{"formula": "ordered Li0.5Na0.5NbO3", "sg": "Pmm2", "xc": "PBEsol", "remark": "doubtful", "m_h* (harmonic average over directions) [m0]": 1.742}
{"formula": "rock-salt ScS", "sg": "Fm-3m", "case": "+1.2% uniaxial strain along [110]", "measured": "unstrained ScS (Fm-3m): volume 17.23 Å³/atom (diffraction)", "xc": "HSEsol", "cell volume per atom [Å³/atom]": 17}
{"formula": "Nb3W3Ge2Si", "sg": "P-62m", "xc": "rev-vdW-DF2", "D(E) averaged from about 0.2 eV below to about 0.2 eV above E_F [states/eV per atom]": 0.384}
{"formula": "MgRh3In2", "sg": "P-3m1", "xc": "rMS-RPBEl", "D(E) averaged from about 0.2 eV below to about 0.2 eV above E_F [states/eV per atom]": 0.253}
{"formula": "ordered Sr0.5Ca0.5Co2Ge2", "sg": "Cmmm", "xc": "HSE06", "formation energy from the elements [eV/atom]": -0.2}
{"formula": "Fe4Pt5", "sg": "I4/mmm", "xc": "PBEsol", "cell volume per atom [Å³/atom]": 14}
{"formula": "HfTi4Mn", "sg": "C2/m", "case": "-2.4% biaxial strain in the (001) plane", "xc": "LDA", "D(E) averaged from about 0.2 eV below to about 0.2 eV above E_F [states/eV per atom]": 0.902}
{"formula": "ordered Sr0.5Ca0.5PdGa", "sg": "P-3m1", "xc": "r²SCAN", "D(E) averaged from about 0.2 eV below to about 0.2 eV above E_F [states/eV per atom]": 0.584}
{"formula": "InPd2Cu", "sg": "Fm-3m", "xc": "LDA", "cell volume per atom [Å³/atom]": 15}
{"formula": "Cd2Si2As3N", "sg": "C2", "xc": "HSE06", "calculated energy band gap [eV]": 0.8}
{"formula": "ZrO2", "sg": "P42/nmc", "case": "+4.5% shear strain between [100] and [001]", "xc": "PBEsol", "total energy per atom referenced to zero strain [meV per atom]": 2.173, "shear stress τ [GPa]": 1.320}
{"formula": "ordered AlP0.8Sb0.2", "sg": "Imm2", "xc": "PBEsol", "remark": "without LO-TO splitting", "ω_max(Γ) [cm^-1]": 437}
{"formula": "BeCdHgSe3", "sg": "P3m1", "xc": "PBEsol", "remark": "doubtful: the gap is so narrow that the bands may be inverted", "m_h* (harmonic average over directions) [m0]": 0.106}
{"formula": "HfGe2", "sg": "Fddd", "xc": "HSE06", "formation energy from the elements [eV/atom]": -0.5}
{"formula": "ZrVW2N2", "sg": "Amm2", "xc": "MACE-MPA-0 (machine-learned potential)", "formation energy from the elements [eV/atom]": -0.6}
{"formula": "Pt4Rh6LiAu", "sg": "I4/mmm", "xc": "MACE-MPA-0 (machine-learned potential)", "min. optical phonon freq. at Γ (imag. as negative) [cm^-1]": 61.47}
{"formula": "CeFe2P2", "sg": "I4/mmm", "xc": "PBEsol", "remark": "doubtful", "D(E) averaged from about 0.4 eV below to about 0.4 eV above E_F [states/eV per atom]": 1.413}
{"formula": "MgHfN2", "sg": "I4_1/amd", "case": "[100] axis strained uniaxially by +2.4%", "xc": "r²SCAN", "total energy per atom referenced to zero strain [meV per atom]": 6.901, "σ (uniaxial, tension positive) [GPa]": 8.198}
{"formula": "ZrWB4", "sg": "Immm", "xc": "LDA", "D(E) averaged from about 0.2 eV below to about 0.2 eV above E_F [states/eV per atom]": 0.263}
{"formula": "delta-Sb2Te", "case": "[1-100] axis strained uniaxially by -0.8%", "measured": "Sb2Te (P-3m1): highest zone-centre phonon 162 cm⁻¹ (film, Raman at room temperature)", "xc": "r2SCAN+D3(BJ)", "remark": "without LO-TO splitting", "ω_max(Γ) [cm^-1]": 177}
{"formula": "LaMoN3", "sg": "Pmc2_1", "xc": "LAK", "cell volume per atom [Å³/atom]": 15}
{"formula": "AlBP2", "sg": "Pmn2_1", "case": "uniaxially strained by +2.4% along [001], zero transverse strain", "xc": "PBEsol", "total energy per atom referenced to zero strain [meV per atom]": 6.025, "σ (uniaxial, tension positive) [GPa]": 5.139}
{"formula": "Sr2RuCuSi2", "sg": "P-4m2", "xc": "PET-MAD-S 1.6 (machine-learned potential)", "Voigt–Reuss–Hill shear modulus [GPa]": 21.55, "modulus of elasticity (Hill average) [GPa]": 50.07, "elastic stiffness coefficient c11 [GPa]": 96.29, "elastic stiffness coefficient c12 [GPa]": 13.52, "elastic stiffness coefficient c13 [GPa]": 21.42, "elastic stiffness coefficient c33 [GPa]": 15.18}
{"formula": "ordered In0.25Al0.75P0.5As0.5", "sg": "Cm", "xc": "PBEsol", "formation energy from the elements [eV/atom]": -0.4}
{"formula": "RbZnAs", "sg": "P4/nmm", "xc": "N12", "Voigt–Reuss–Hill shear modulus [GPa]": 13.38, "modulus of elasticity (Hill average) [GPa]": 30.90, "elastic stiffness coefficient c11 [GPa]": 60.53, "elastic stiffness coefficient c12 [GPa]": 11.40, "elastic stiffness coefficient c13 [GPa]": 7.92, "elastic stiffness coefficient c33 [GPa]": 9.33}
{"formula": "CsIrTe2", "sg": "P-3m1", "xc": "RPA@r2SCAN", "formation energy from the elements [eV/atom]": -0.6}
{"formula": "SnHfS2Se2", "sg": "C2", "xc": "HSE06", "calculated direct band gap [eV]": 1.404}
{"formula": "rhombohedral Bi", "case": "(11-20)-plane biaxial strain: -1.6%", "xc": "HSE12", "min. optical phonon freq. at Γ (imag. as negative) [cm^-1]": 94.89}
{"formula": "Pd2Al", "sg": "C2/m", "xc": "r²SCAN", "D(E) averaged from about 0.2 eV below to about 0.2 eV above E_F [states/eV per atom]": 0.338}
{"formula": "ζ′-Au5Sn", "case": "[0001] axis strained uniaxially by -0.75%", "measured": "unstrained Au5Sn (ζ', hcp, R32): density 17.08 g/cm³; unstrained Au5Sn (R32): a = 5.092, c = 14.333 Å (diffraction)", "xc": "r²SCAN", "lattice constant a [Å]": 5.145, "unit-cell edge length c [Å]": 14.41, "density ρ [g/cm3]": 16.63, "average nearest-neighbor distance ⟨d_NN⟩ [Å]": 2.928, "shortest Sn–neighbor distance in the first coordination shell [Å]": 2.960, "first-shell Sn bond distance (max.) [Å]": 2.971}
{"formula": "CdI2-type ZrTe2", "case": "[1-100] axis strained uniaxially by +4.5%", "xc": "rVV10", "cell volume per atom [Å³/atom]": 32}
{"formula": "In4NPAs2", "sg": "P-42m", "xc": "HSE12s", "calculated energy band gap [eV]": 0.0}